Calculated properties

Zr3TiO8 in P-43m by WC → calculated minimum direct energy gap 3.473 eV
NaAuCl4 in P21/c by HSE06@PBE → calculated minimum direct energy gap 2.773 eV
In3Y4BN8 in P3m1, at 10 GPa by hybrid DFT (HSE06) → calculated minimum direct energy gap 1.359 eV
KCa2BiO5 in Immm by TASK → calculated minimum direct energy gap 2.550 eV
Cu2ZnGeS2Te2 in C2, +2.4% biaxial strain in the (001) plane, other dimensions held by HSEsol+SOC → calculated minimum direct energy gap 0.805 eV
α-AgGaO2 in R-3m, +0.75% equibiaxial strain in (0001) by hybrid DFT (HSE06) → calculated minimum direct energy gap 3.454 eV, strain energy 1.161 meV/atom, ⟨σ_∥⟩ (tension positive) 2.267 GPa [experiment: unstrained AgGaO2 (Pna21): band gap = 2.19 eV (powder)]
Na2Zn2AsP in P-4m2 by SCAN0 → calculated minimum direct energy gap 1.970 eV
Ba2SrUO6 in R-3 by PBEsol+U+D4 → calculated minimum direct energy gap 3.485 eV
Ca3HfTiO7 in I4mm, at 8 GPa by hybrid DFT (HSE06) → calculated minimum direct energy gap 3.786 eV
C9H7N5 in P-1, at 1.5 GPa by HSE06+D3 → calculated minimum direct energy gap 4.648 eV
NaLi2LaBi2 in P-3m1 by optB86b-vdW → calculated minimum direct energy gap 0.879 eV
zinc-blende SiSn, +0.75% equibiaxial strain in (111) by GW (G0W0 from r2SCAN) → calculated minimum direct energy gap 1.220 eV
Sr2ScTaO6 in P4/mmm, +0.5% [001] uniaxial strain by rSCAN → calculated minimum direct energy gap 1.876 eV
Cu2ZnCdGa2S6 in P1, +2.4% equibiaxial strain in (001) by evGW0@PBEsol → calculated minimum direct energy gap 1.130 eV
C2H12In2N2 in P21/c by HSE06+D3(BJ) → calculated minimum direct energy gap 5.227 eV
GeS2 in I-42d, +2% equibiaxial strain in (100) by hybrid DFT (HSE06) → calculated minimum direct energy gap 3.805 eV, strain energy 3.496 meV/atom, ⟨σ_∥⟩ (tension positive) 1.103 GPa